Simulation summary

According to AM05, Ca3Ga3TaSi2O14 in P321 has a mean atomic volume of 12.4 Å³ per atom. Experiment gives it a volume of 12.34 Å³/atom (293 K, diffraction).
According to r2SCAN+rVV10, rock-salt lithium chloride in Fm-3m has a cohesive energy of 3.59 eV atom⁻¹. Measurements on it find a cohesive energy of 3.65 eV per atom (from formation heats).
At the revPBE+D3 level, spinel zinc cobaltite shows a lattice parameter a of 8.112 Å. When it is measured, a = 8.11 Å (spinel structure).
At the OFR2 level, V2AlC MAX phase in P63/mmc shows a lattice parameter a of 2.882 Å and a length of lattice vector c of 13.073 Å. In experiments on it, a = 2.91, c = 13.19 Å (MAX phase).